DFT results

We ran PBEsol on tetragonal NiRhAl<sub>2</sub> (space group No. 123) and found that its DOS near E<sub>F</sub> (about ±0.4 eV) is 0.495 states/eV per atom, its highest zone-center phonon frequency of the computed cell is 378.4 cm^-1 and its mixing energy relative to NiAl and RhAl in the Pm-3m structure is 45.35 meV per atom.
When cadmium telluride is calculated with bond-order (force field), the atomic volume is 34.1 Å^3/atom. Measurements on it find a volume of 34.01 Å³/atom (diffraction).
When chalcopyrite copper aluminum diselenide is calculated with PBEsol, the calculated density is 4.835 g cm⁻³, the average nearest-neighbor distance is 2.398 Å, the a-axis lattice constant is 5.562 Å, the lattice constant c is 11.04 Å and the average distance from the Al site to its 4 nearest neighbors is 2.410 Å. Measurements on it find a density of 4.7 g/cm³ (chalcopyrite) and a = 5.61 Å (298 K).
We ran GLLB-SC on calcite-type scandium borate (with the lattice vectors of InBO<sub>3</sub>) and found that its electron band mass is 1.64 mₑ.
We ran r2SCAN on hcp lanthanum ((10-10) in-plane biaxial strain of -2.25%) (remark: doubtful) and found that its Fermi-surface average of v<sub>F</sub> is 3.241 10⁵ m/s.
When tetragonal Ca<sub>3</sub>BN<sub>3</sub> (space group No. 123) ((001) in-plane biaxial strain of -3.6%) is calculated with HSE06@PBE, the computed E<sub>g</sub>^dir is 1.620 eV.
When cubic TiPdGe (space group No. 216) is calculated with HSE03, the computed energy gap is 0.85 eV.
We ran PBEsol on B2 MgAg (space group Pm-3m) and found that its atomic volume is 17.7 Å^3/atom. As measured, MgAg (Pm-3m) has a volume of 18.16 Å³/atom (diffraction).
We ran r2SCAN on VAlNAs (space group P3m1) and found that its net magnetic moment μ is 0.52 μB/atom.
When TiSi (space group Fm-3m) is calculated with r2SCAN, the atomic volume is 16.5 Å^3/atom.
When rhombohedral sodium niobate (space group No. 161) is calculated with HSEsol, the computed energy gap is 4.04 eV. Measurements on NaNbO3 (Pbcm) find a band gap of 3.78 eV (295 K, spectroscopic ellipsometry).
We ran LDA on cubic Ba<sub>3</sub>CdO<sub>4</sub> (space group No. 221) and found that its computed energy gap is 0.00 eV.